formula, symmetry, system, functional, result, expt.
GeSiS3(100) surface, "P2_1/c, no. 14", -, r2SCAN, surface formation energy 0.04 J/m^2, -
CaTi(BO3)2, R-3, temperature: 300, Boltzmann equation in the hybrid HSE06, "mean phonon thermal conductivity at room temperature from Boltzmann transport with the HSE06 hybrid functional 8.48 W m-1 K-1; HSE06-BTE phonon thermal conductivity at room temperature, minimised over all directions 5.90 W m-1 K-1; max-to-min anisotropy ratio of the phonon thermal conductivity at room temperature from HSE06 BTE calculations 1.66; average fractional linewidth Γ/ω at room temperature from the HSE06 phonon BTE 1.58 %; relative coherence contribution to the lattice thermal conductivity at room temperature (BTE, HSE06) 4.44 %", -
divanadium pentoxide, "C2/m, no. 12", -, r²SCAN+D4, calculated minimum direct band gap 2.10 eV, "V2O5 (Pmmn): smallest direct gap 2.3 eV (powder, diffuse reflectance)"
EuCd2I6, "P-31m, no. 162", -, r²SCAN+rVV10, theoretical density 5.39 g/cc; ΔE vs. competing phases 23 meV per atom; cohesive energy Ec 2.58 eV per atom, -